Simulation summary

Crystal	Space group	Theory	Result	experimental value
Zr3Ru4Zn	P4/mmm	r2SCAN meta-GGA	mean atoms-in-molecules (AIM) basin volume for Zr 12.8 Å3; mean atoms-in-molecules (AIM) basin volume for Ru 20.1 Å3; mean atoms-in-molecules (AIM) basin volume for Zn 12.0 Å3	-
W3O8	Pbam	r2SCAN+U	mean atoms-in-molecules (AIM) basin volume for W 9.6 Å3; mean atoms-in-molecules (AIM) basin volume for O 13.8 Å3	-
La1 Mg4	I4/m	r2SCAN meta-GGA	CIELAB lightness 88; a* value -4; yellowness (b*) 5; CIELAB chroma 6	-
Mo1 O4 Sm1	C2/c	r2SCAN+U shifted to the HSE06 gap	refractive index at 589 nm nearly normal to the bc plane 2.30; n (λ = 589 nm, E at 9° to b) 2.32; refractive index along the c axis at 589 nm 2.45	-
Ca2 Cl2 Cu2 O4 Yb1	I4/mmm	r2SCAN meta-GGA	magnetic moment per atom 0.0 μB/atom	-
CH4BaN6O4	P-1	r2SCAN+rVV10	calculated minimum direct band gap 3.39 eV	-
C3 N2 Ti8	C2/m	r2SCAN meta-GGA	Ti 3d partial density of states at the Fermi level per eV per Ti atom 0.66; C 2p partial density of states at the Fermi level per eV per C atom 0.038; N 2p partial density of states at the Fermi level per eV per N atom 0.034	-
Rb2 Se4 Sn1 Zn1	I4̄2m	r2SCAN+rVV10	energy above the hull (EAH) 0.0 meV per atom; cohesive energy per atom 3.21 eV atom⁻¹; theoretical density 4.86 g/cm3; ΔEf with SOC -1.009 eV atom⁻¹	-
O6 S1 Sr3	Cmc2₁	r2SCAN shifted to the HSE06 gap	E_onset (direct absorption, α = 1/μm) 4.63 eV; calculated energy difference ΔE (absorption onset minus band gap) 0.67 eV; E_onset (direct absorption, α = 10/μm) 5.95 eV; direct contribution to the absorption coefficient at 589 nm 0.00 per μm; limiting efficiency of a 0.5-micrometre-thick solar cell based on the direct absorption spectrum 0.0 %	-
Ni4 Rh2 Y1	I4/mmm	r2SCAN meta-GGA	Y 4d orbital occupancy per atom 2.3; Y 4d-band center vs. EF (occupied states) -2.86 eV; Ni 3d orbital occupancy per atom 8.8; Ni 3d-band center vs. EF (occupied states) -1.87 eV; Rh 4d orbital occupancy per atom 8.3; Rh 4d-band center vs. EF (occupied states) -3.10 eV	-
Ni6 Ta1 Zr1	P6̄m2	r2SCAN meta-GGA	Zr 4d orbital occupancy per atom 3.3; Zr 4d-band center vs. EF (occupied states) -3.36 eV; Ta 5d orbital occupancy per atom 4.1; Ta 5d-band center vs. EF (occupied states) -3.45 eV; Ni 3d orbital occupancy per atom 8.8; Ni 3d-band center vs. EF (occupied states) -2.37 eV	-
Ga1 Ge2 Mg2 Y1	Pmc2₁	r2SCAN meta-GGA	ε2^inter(0.5 eV) 85; ε2^inter(0.75 eV) 42; ε2^inter(1 eV) 30; ε2^inter(1.25 eV) 30; ε2^inter(1.5 eV) 27; ε2^inter(2 eV) 25	-
In1 Sr1 Zn1	C2/m	r2SCAN meta-GGA	dNN(Zn–Zn) 2.74 Å; nearest-neighbour Zn–In distance 2.81 Å; nearest-neighbour Sr–Zn distance 3.30 Å	-
Gd4 O4 Se4 Ti1	C2/m	r2SCAN meta-GGA	largest local spin moment inside an integration sphere 6.85 Bohr magnetons	-
ordered Sr₀.₇₅Ca₀.₂₅I₂	R3̄m	HSE06 hybrid DFT	calculated minimum direct band gap 4.50 eV; calculated SOC-corrected band gap 4.22 eV; calculated direct band gap with SOC 4.22 eV	-
W2MoTe6	P3m1	r2SCAN shifted to the HSE06 gap+SOC	calculated energy difference ΔE (absorption onset minus band gap) 0.16 eV; E_onset (direct absorption, α = 10/μm) 1.70 eV; direct contribution to the absorption coefficient at 589 nm 27 per μm; limiting efficiency of a 0.5-micrometre-thick solar cell based on the direct absorption spectrum 27.7 %	-
Ga1 Mg2 Pd4 Sn1	R3̄m	r2SCAN meta-GGA	Ga quadrupolar coupling magnitude 2.95 MHz; highest nuclear quadrupole resonance frequency of gallium 1.47 MHz; Vzz(Sn) -0.79 ×10²¹ V/m²; Sn quadrupolar asymmetry parameter ηQ 0.00	-
paraguanajuatite (bismuth selenide)	-	r2SCAN+rVV10	me* in the ab plane 0.13 m_e; electron effective mass along c 0.66 m_e	electron mass 0.19 m_e (rhombohedral tetradymite type, in the basal plane, ARPES), electron mass 0.3 m_e (rhombohedral, along c, parabolic fit to earlier experimental kz dispersion)
Ti4GaSi7	I-4m2	r2SCAN meta-GGA	bulk modulus K 136 GPa	-
VI₂ (vanadium diiodide)	R3̄m	r2SCAN+U+rVV10	volume 33 Å^3/atom	-
Bi2 O1 S1 Sr5	P4/mmm	r2SCAN+rVV10	average QTAIM charge of Sr 1.43 e; average QTAIM charge of Bi -2.00 e; average QTAIM charge of O -1.54 e; average QTAIM charge of S -1.59 e	-
K1 O2 Pb1	P1̄	r2SCAN meta-GGA	formation energy -1.4 eV atom⁻¹	-
Al5 Sc4 Zr1	P4/mmm	r2SCAN meta-GGA	single-crystal elastic constant C11 101 GPa; single-crystal elastic constant C12 77.0 GPa; single-crystal elastic constant C13 83.7 GPa; single-crystal elastic constant C33 89.4 GPa; single-crystal elastic constant C44 91.0 GPa; single-crystal elastic constant C66 86.3 GPa	-
C₁₀H₁₂ClN₃O₃S	Cc	r2SCAN+rVV10	N 2p orbital occupancy per atom 3.8; occupied N 2p band center relative to the valence band maximum -5.39 eV; S 3p orbital occupancy per atom 1.6; occupied S 3p band center relative to the valence band maximum -7.35 eV; Cl 3p orbital occupancy per atom 5.7; occupied Cl 3p band center relative to the valence band maximum -0.62 eV	-